According to LDA, tin(IV) selenide in I-42d, #122 (remark: doubtful: it relaxed to a cell whose proportions differ from the given one's by over 8%) has a volume per atom of 28.3 Å³ per atom. In the lab, SnSe2 (P-3m1) shows a volume of 25.73 Å³/atom (diffraction).
At the r2SCAN level, ScFe4Au in F-43m shows a volume per atom of 14.1 Å³ per atom.
At the HSEsol level, BaMgAu$_{2}$In$_{2}$ in P-3m1, #164 shows a volume per atom of 25.3 Å³ per atom.
According to rMS-RPBEl, LiTiRhPb in F-43m, #216 has a volume per atom of 16.2 Å³ per atom.
According to HSE06, In$_{3}$GaAl$_{2}$Sb$_{6}$ in Pmm2, #25 has a volume per atom of 32.0 Å³ per atom.
At the LDA level, SrCuP in P-6m2, #187 shows a volume per atom of 19.4 Å³ per atom.
According to GFN1-xTB (tight binding), WCo$_{3}$Si$_{4}$ in R3, #146 has a volume per atom of 13.0 Å³ per atom.
According to vdW-DF2, Ba$_{3}$ZnN$_{2}$O in P4/mmm, #123 has a volume per atom of 24.0 Å³ per atom.
According to PBEsol, Li$_{2}$CuSbS$_{4}$ in I-4, #82 has a volume per atom of 20.5 Å³ per atom.
At the PBEsol level, BaClBr in P4/nmm, #129 shows a volume per atom of 33.9 Å³ per atom.
At the SevenNet-0 (machine-learned potential) level, YInO3 in Pnma shows a volume per atom of 13.4 Å³ per atom. In the lab, YInO3 (P63cm) shows a volume of 13.86 Å³/atom (diffraction).
According to r²SCAN+D3(BJ)-ATM, Li$_{4}$OI$_{2}$ in I4/mmm, #139 has a volume per atom of 18.2 Å³ per atom.
According to PET-MAD-S 1.6+D3(BJ) (machine-learned potential), Y$_{2}$ScInN$_{4}$ in Cmmm, #65 (at 2 GPa) has a volume per atom of 13.1 Å³ per atom.
According to MACE-MPA-0+D3(BJ) (machine-learned potential), antimony selenide iodide in C2/m, #12 has a volume per atom of 31.3 Å³ per atom. Experiment gives SbSeI (Pnma) a volume of 31.15 Å³/atom (diffraction).
At the SCAN+rVV10 level, BeSiBiSb in Cc shows a volume per atom of 25.5 Å³ per atom.
At the r2SCAN level, Ge$_{3}$P$_{4}$ in P-43m, #215 shows a volume per atom of 20.3 Å³ per atom.
According to PBEsol, Tl3NbO4 in Imm2 has a volume per atom of 20.9 Å³ per atom.
At the PET-MAD-S 1.6 (machine-learned potential) level, Ba$_{2}$Ag$_{2}$AsBi in P-6m2, #187 shows a volume per atom of 30.6 Å³ per atom.
At the PBEsol level, ordered Cd$_{0.25}$Hg$_{0.75}$Te in R3m, #160 (at 0.5 GPa) shows a volume per atom of 34.0 Å³ per atom.
According to HSE06, MnSb2 in Pnnm (remark: doubtful: it relaxed to a cell whose proportions differ from the given one's by over 8%) has a volume per atom of 25.6 Å³ per atom.
According to r²SCAN+rVV10, zeta′-Au$_{5}$Sn (at 10 GPa) has a volume per atom of 17.0 Å³ per atom. As measured, Au5Sn (R32) at ambient pressure has a volume of 17.88 Å³/atom (diffraction).
According to MACE-MPA-0 (machine-learned potential), Ba$_{3}$GeO in Pm-3m, #221 has a volume per atom of 31.4 Å³ per atom.
According to PET-MAD-S 1.6 (machine-learned potential), Ru$_{2}$SiP in P4/mmm, #123 has a volume per atom of 12.4 Å³ per atom.
According to PBEsol, AgCu2Zn4 in I4/mmm has a volume per atom of 13.8 Å³ per atom.